DFT results

KAu5 [P6/mmm], Rb substituting for K, 1 in 6 by PBE → DOS near E$_{F}$ (about ±0.4 eV) 0.228 states/eV per atom
cubic lanthanum dodecaboride (LaB$_{12}$) [Fm$\bar{3}$m, cubic], (0 0 1) face, 11.4 Å film by PBE+rVV10L → DOS near E$_{F}$ (about ±0.2 eV) 0.219 states/eV per atom
ZrN [P63/mmc], (10-10) surface, 5.5 Å film by PBEsol → workfunction 3.48 eV; vs expt.: ZrN (Fm-3m): work function 3.9 eV
monoclinic HfZrTi$_{2}$Si$_{3}$Ge [Pm, monoclinic] by PET-OMAD-S (machine-learned potential) → cell volume per atom 16.1 A^3/atom
trigonal Si$_{2}$GeSn [P3m1, trigonal], (11$\bar{2}$0) face, 6.2 Å film, hydrogen-capped by PBE → ionization potential (IP) 5.09 eV
Co3O4 [I41/amd], neutral Co vacancy (4-fold site), 28-atom cell by PBE (remark: doubtful: the cells may be in different spin or electronic states, so their differences needn't come from the stated change) → total spin magnetic moment of the cell 11 μB
trigonal CaZn$_{2}$As$_{2}$ [P$\bar{3}$m1, trigonal], (11$\bar{2}$0) face, 8.4 Å film by HSE06@PBE → electron affinity 3.03 eV
orthorhombic Ag$_{2}$GeS$_{3}$ [Cmc2$_{1}$, orthorhombic] by PET-MAD-S 1.6 (machine-learned potential) → cell volume per atom 22.4 A^3/atom; vs expt.: volume 22.06 Å³/atom (diffraction)
monoclinic Hf$_{3}$Zr$_{2}$S$_{10}$ [C2/m, monoclinic] by PBE+D3(BJ) (remark: doubtful) → conduction-band effective mass 0.60 m₀
tetragonal ZrCuSi$_{2}$ [P4/nmm, tetragonal], (1 0 0) face, 3.7 Å film by WC (remark: doubtful: it includes the strain energy of another functional's geometry) → surface energy 2.05 J/m²
monoclinic Y$_{2}$TaNbO$_{8}$ [P2, monoclinic] by PBE0 → computed widest gap in the density of states around E$_{F}$ 5.889 eV, computed gap between the highest occupied and lowest unoccupied levels 5.889 eV
trigonal AlB$_{2}$P$_{3}$ [P3m1, trigonal], (11$\bar{2}$0) face, 3.4 Å film by PBE → ionization potential (IP) 5.65 eV
rhombohedral CSi$_{3}$ [R3m, rhombohedral], (11$\bar{2}$0) face, 9.9 Å film by MS2 → workfunction 4.83 eV
monoclinic Bi$_{3}$SbTe$_{6}$ [Pm, monoclinic], atomically thin sheet, 1 layer by HSE06@PBE → ionization potential (IP) 5.46 eV
rhombohedral InAlAsSb [R3m, rhombohedral], neutral aluminum monovacancy, 28-atom cell by revTPSS → DOS near E$_{F}$ (about ±0.4 eV) 0.385 states/eV per atom
trigonal ScCu$_{2}$InO$_{4}$ [P$\bar{3}$m1, trigonal], neutral indium monovacancy, 32-atom cell by revPBE → total spin magnetic moment of the cell 3 μB, largest local magnetic moment (spin contribution) 0.258 μB
orthorhombic CoAuSi$_{2}$ [Pmn2$_{1}$, orthorhombic], (1 0 0) face, 7.0 Å film by PBEsol → DOS near E$_{F}$ (about ±0.2 eV) 0.446 states/eV per atom
tetragonal Ti$_{2}$CN [P4/mmm, tetragonal], (1 1 0) face, 10.7 Å film by r2SCAN → workfunction 3.39 eV
rhombohedral In$_{3}$GaO$_{6}$ [R3, rhombohedral], neutral gallium-on-indium antisite (site 1 of 3), 40-atom cell by PBEsol → mean radial shift ⟨Δr⟩ of the defect's first neighbours (negative if inward) -0.118 Å, maximum host-atom displacement 0.160 Å
trigonal TaNbC$_{2}$ [P3, trigonal], neutral tantalum monovacancy (site 1 of 3), 36-atom cell by r2SCAN → mean radial shift ⟨Δr⟩ of the defect's first neighbours (negative if inward) 0.397 Å, maximum host-atom displacement 0.942 Å
β-mercury(II) sulfide [F$\bar{4}$3m, cubic], (1 1 0) face, 8.3 Å film by PBEsol+D3(BJ) → computed E$_{g}$^dir 0.982 eV; vs expt.: HgS (F-43m): optical gap 0.54 eV (film, absorption edge from transmission and reflection)
LiNbO3-type GaFeO3 [R3c] by SCAN (remark: not the ground state; doubtful: it includes the strain energy of another functional's geometry) → mixing energy relative to Fe$_{2}$O$_{3}$ and Ga$_{2}$O$_{3}$ in the R$\bar{3}$c structure -129.7 meV/atom
BiSc3Se2Te4, sheet by LDA (remark: doubtful) → electron affinity 5.26 eV
monoclinic NbWS$_{2}$Se$_{2}$ [Cm, monoclinic], atomically thin sheet, 1 layer by LDA → DOS near E$_{F}$ (about ±0.2 eV) 0.559 states/eV per atom